When Zn₇Cd (space group Fm3̄m, no. 225) is calculated with hybrid DFT (HSE06), the volume is 16.2 Å³/atom.

We ran DFT-PBEsol on W2Co2NiRh (space group C2) (+1.6% biaxial strain in the (001) plane, other dimensions held) and found that its density of states within about 0.2 eV of the Fermi level is 1.093 states/eV per atom, its energy relative to the unstrained cell is 13.33 meV/atom and its mean in-plane stress, positive in tension is 10.16 GPa.

We ran DFT-PBEsol on A15 niobium stannide (space group Pm3̄n, no. 223) (-3% biaxial strain in the (110) plane) and found that its calculated band gap is 0.00 eV. As measured, unstrained Nb3Sn (A15, Pm-3n) has a band gap of 0 eV (a metal, no gap).

When ScAuGa (space group P-6m2) is calculated with MACE-MPA-0 (machine-learned potential), the shear modulus (Hill average) is 45.09 GPa, the Young's modulus (Hill average) is 116.8 GPa, the elastic constant C11 is 189.6 GPa, the elastic constant C12 is 95.69 GPa, the elastic constant C13 is 48.19 GPa and the elastic constant C33 is 126.3 GPa.

We ran rVV10 on magnesium molybdate (MgMoO₄) (space group C2/c, no. 15) and found that its volume is 12.1 Å³/atom. In the lab, MgMoO4 (C2/m) shows a volume of 13.23 Å³/atom (293 K, diffraction).

We ran WC on MoSi2-type AlAu₂ and found that its density of states within about 0.2 eV of the Fermi level is 0.232 states/eV per atom, its mean Fermi velocity is 11.75 10⁵ m/s, its shear modulus (Hill average) is 36.51 GPa, its Young's modulus (Hill average) is 101.8 GPa and its Poisson's ratio (Hill average) is 0.394.

When TiLi₂Na₂S₂O₂ (space group C2/m, no. 12) (at 12 GPa) is calculated with DFT (r2SCAN), the median energy of the optical transitions is 4.766 eV.

When TlCaNaSi (space group F4̄3m, no. 216) is calculated with DFT (r2SCAN), the density is 4.971 g/cm³, the mean distance to the nearest neighbour is 3.177 Å, the lattice constant a is 7.337 Å and the mean distance from the Si site to its 8 nearest neighbours is 3.177 Å.

When CaPb₄Te₅ (space group R3̄m, no. 166) is calculated with GW (G0W0@HSE06), the calculated band gap is 1.43 eV.

When C₆H₁₇AsN₂O₅ (space group P1̄, no. 2) is calculated with PBEsol+D3(BJ) (remark: doubtful: it includes the strain energy of another functional's geometry), the formation energy is -0.52 eV/atom.

We ran DFT (r2SCAN) on ScPt5As (space group P4/mmm) (on the lattice of ScPt5P) and found that its mean distance to the nearest neighbour is 2.575 Å and its mean distance from the As site to its 8 nearest neighbours is 2.493 Å.

We ran MACE-MPA-0 (machine-learned potential) on SnGe₂SiSe₈ (space group P4̄, no. 81) (remark: without LO-TO splitting) and found that its highest zone-center phonon frequency is 377 cm-1.